Computed values

FeCo<sub>5</sub>Ga<sub>4</sub> (space group No. 166), wavelength: 633, thickness: 10 by r2SCAN, from the optical spectrum -> Drude plasma frequency 3.60 eV
Y<sub>4</sub>NiMn<sub>3</sub>O<sub>12</sub> (space group No. 2), temperature: 300 by HSE (remark: without scattering by spins, k-mesh untested) -> lattice contribution to the thermal conductivity at room temperature, maximum over all directions (Boltzmann transport, HSE06) 5.88 W m⁻¹ K⁻¹, average isotopically pure lattice thermal conductivity at room temperature (BTE, HSE06) 5.40 W m⁻¹ K⁻¹, 300 K lattice thermal conductivity (LTC) along a from the Peierls–Boltzmann equation using HSE06 5.72 W m⁻¹ K⁻¹, HSE06-BTE κ<sub>l</sub> ∥ b at room temperature 5.42 W m⁻¹ K⁻¹, lattice thermal conductivity along the c axis at room temperature (BTE, HSE06) 5.02 W m⁻¹ K⁻¹
MgSnP2 (space group I-42d) by HSE -> calculated E<sub>gap</sub> 2.10 eV
rhombohedral dibismuth tritelluride (space group No. 166) by r²SCAN -> volume 36.5 Å^3/atom [experiment: volume = 33.95 Å³/atom (diffraction)]